- TeSe2, sheet: HSEsol calculated largest Eg near the Fermi energy 2.002 eV, calculated energy gap between occupied and unoccupied states 2.002 eV
- Si15C (space group No. 35), neutral V(Si) center (site 5 of 7), 32-atom host supercell: MS0 (remark: doubtful: a label or description may not fit the structure that was computed) calculated largest Eg near the Fermi energy 0.272 eV, calculated energy gap between occupied and unoccupied states 0.272 eV
- Zn6S2SeTe3 (space group No. 8), neutral S(i) center, 36-atom host supercell: DD-PBE0+SOC calculated largest Eg near the Fermi energy 1.714 eV, calculated energy gap between occupied and unoccupied states 1.714 eV
- KThCuS3 (space group No. 63), neutral V(Th) center, 36-atom host supercell: HSEsol calculated largest Eg near the Fermi energy 1.737 eV, calculated energy gap between occupied and unoccupied states 0.881 eV, total spin moment ms of the cell 4 μ_B, maximum local spin moment 0.349 μ_B [expt.: undoped KThCuS3 (Cmcm): optical gap 2.95 eV (at an unstated temperature, by optical spectroscopy)]